Computed values

| crystal | symmetry | case | experiment | functional | remark | result |
|---|---|---|---|---|---|---|
| monoclinic zinc diarsenide | - | - | volume = 23.29 Å³/atom (diffraction) | HSE | - | volume 23.6 A^3/atom |
| tetragonal LTB (Li₂B₄O₇) | I4₁cd, no. 110 | - | formation enthalpy = -3374.4 kJ/mol (tetragonal, 298 K) | PBE+D3 | - | formation energy per atom -2.45 eV atom⁻¹ |
| orthorhombic NbCuCs₂Se₄ | Fddd, no. 70 | geometry optimized at the r²SCAN+rVV10 level | - | r²SCANh | - | calculated smallest direct gap 2.87 eV |
| beta-strontium cyanamide | - | - | volume = 17.12 Å³/atom (293 K, diffraction) | r²SCAN | - | volume 17.2 A^3/atom |
| rock salt sodium bromide | - | - | longitudinal speed of sound = 3.355 km/s (rock salt, 295 K, Hill average of single-crystal elastic constants, ultrasonic pulse), transverse speed of sound = 1.912 km/s (rock salt, 300 K, Hill average of single-crystal elastic constants, ultrasonic pulse), Debye temperature = 224.6 K (from elastic constants, ultrasonic elastic constants at low temperature) | BEEF-vdW | - | longitudinal elastic wave velocity 3.38 km/s; transverse sound velocity 1.98 km/s; Debye temperature TD 215 K |
| hexagonal lanthanum bromide | - | geometry optimized at the r²SCAN+rVV10 level | cohesive energy = 4.32 eV per atom (heats of formation) | diffusion Monte Carlo | - | energy required to separate the solid into free neutral atoms 4.51 eV atom⁻¹ |
| monoclinic PbAg₇P₃S₁₂ | P2₁/c, no. 14 | - | - | rVV10 | - | calculated smallest direct gap 1.53 eV |
| chalcopyrite AGSe | - | - | volume = 24.26 Å³/atom (diffraction) | RPBE | - | volume 26.9 A^3/atom |
| cubic Ru₄LaP₁₂ | Im-3, no. 204 | - | a = 8.056 Å | BLYP | - | a-axis length 8.266 Å |
| AgAlTe2 | I-42d | - | volume = 29.31 Å³/atom (diffraction) | BLYP | - | volume 33.4 A^3/atom |
| rock salt barium sulfide | Fm-3m, no. 225 | geometry optimized at the r²SCAN+rVV10 level | band gap = 3.78 eV | r²SCAN+rVV10 with independent particles and r²SCAN+rVV10's gap, where absorption reaches 1 per μm | by direct transitions alone, 0.11 eV above the indirect gap | calculated optical bandgap (Eg^opt) 2.61 eV |
| matlockite-type SrClF | P4/nmm | - | C11 = 93.8 GPa (ultrasonic and Brillouin scattering), C12 = 29.6 GPa (ultrasonic and Brillouin scattering) | HSEsol | - | isotropic shear modulus 28.2 GPa; Young's modulus (isotropic average) 72.4 GPa; Poisson's ratio of a randomly oriented polycrystal 0.285; elastic stiffness coefficient c11 97.1 GPa; elastic stiffness coefficient c12 29.6 GPa; elastic stiffness coefficient c13 43.2 GPa |